Within HSE06@PBE, RbKSn2O3 in R-3m (biaxially strained by +1% in the (0001) plane, cell otherwise fixed) is found to have a calculated E_gap of 1.68 eV. Within DFT (PBE), WRu2Co in P4/mmm (on the lattice of TaRu2Co) is found to have a calculated E_gap of 0.00 eV. Within HSE03, Cd5ZnO6 in P-3m1 (remark: doubtful: the step to a band edge, which was taken from another method's bands, may not hold here) is found to have a calculated E_gap of 0.83 eV. Measurements on Cd5ZnO6 (alloy, Fm-3m) find a band gap of 1.09 eV (film, ARPES). Within DFT (PBE), AlB5P6 in P-62m is found to have a calculated E_gap of 0.00 eV. Sn2PtS5Se in Cm (+1% biaxial strain in the (100) plane) was studied in HSE06@PBE, where its calculated E_gap equals 1.46 eV. Sn6PbSi3 in Cm (under uniaxial strain of -1.5% in the [100] direction) was studied in PBEsol+D3(BJ), where its calculated E_gap equals 0.00 eV. Mg3SeTe2 in Imm2 was studied in r2SCAN meta-GGA, where its calculated E_gap equals 2.80 eV. cubic cadmium difluoride (at 12 GPa) was studied in r2SCAN meta-GGA, where its calculated E_gap equals 4.03 eV. In experiments on CdF2 (Fm-3m) at ambient pressure, the band gap is 8.0 eV (approximate).